Simulation summary

- S2SeTi3 [Cm], (0 1 0)-oriented surface, slab thickness = 8.2 Å: RPBE electron work function 3.24 eV
- chalcopyrite AsGa2P, (1 1 0)-oriented surface, slab thickness = 5.9 Å: GGA-PBEsol average nearest-neighbour interatomic distance 2.365 Å, geometric slab thickness excluding atomic radii 4.492 Å, shortest nearest-neighbor distance 2.321 Å
- TiGe2O6 [C2], (001) surface, 11.6 Å film: HSEsol theoretical bandgap 5.28 eV
- BiGeScTe4 [R3m], 2D form, 2 monolayers: DFT-LDA cleaving energy 0.50 J/m²
- tin germanide (SnGe5) [C2/m], (1 0 0)-oriented surface, d_slab = 12.5 Å, hydrogen termination: HSEsol (remark: doubtful: the step to a band edge, which was taken from another method's bands, may not hold here) EA 3.92 eV
- iridium telluride (IrTe2) [P-3m1], niobium at the iridium position, 16.7% Nb-doped: PBE+D3(BJ) mean density of states in a window of roughly ±0.4 eV centred on EF 0.460 states/eV per atom
- KNi2Se2 [I4/mmm]: SevenNet-0 (machine-learned potential) average volume per atom 20.9 Å³ per atom [experimental value: volume 20.49 Å³/atom (300 K, diffraction)]
- GaBi [P4/nmm]: SCAN theoretical bandgap 0.00 eV
- scandium aluminum nitride (ScAlN2) [R-3m], zirconium at the scandium position, in-plane biaxial strain of +2%, (0001) orientation (pseudocubic {111}), 1-in-8 substitution: PET-MAD-S 1.6 (machine-learned potential) substitution energy 0.58 eV
- bismuth iron aluminum oxide (BiFe2AlO6) [R3], neutral vacancy on the bismuth sublattice, 40 atoms per supercell, pure elements as reference: r2SCAN+rVV10 (remark: doubtful: it includes the strain energy of another functional's geometry) formation enthalpy 3.85 eV
- Ge [P43212], Sb substituting for Ge (site 1 of 2), 1 in 24: GGA-PBEsol (remark: doubtful) substitution energy 0.43 eV
- tetragonal S2Si, (1 1 0)-oriented surface, slab thickness = 5.7 Å: GGA-PBEsol (remark: doubtful: it includes the strain energy of another functional's geometry) surface formation energy 0.80 J/m²
- SeTeZn2 [Pmn2_1], (1 0 0)-oriented surface, slab thickness = 8.3 Å: HSE06@PBE theoretical minimum direct band gap 2.999 eV [experimental value: bulk ZnSe0.5Te0.5 (alloy, F-43m): band gap 2.3 eV]
- Fe-Co-Pt-Ni compound Fe2CoPt2Ni3 [C2/m]: GGA-PBE formation enthalpy -0.12 eV atom⁻¹
- L10 TiGa [P4/mmm], neutral Ga vacancy, 32-atom cell, Ga-rich: GGA-PBEsol formation enthalpy 2.55 eV
- Hg2ZnSSe2 [Cm], (010) surface, 8.5 Å film: GGA-PBEsol theoretical bandgap 0.96 eV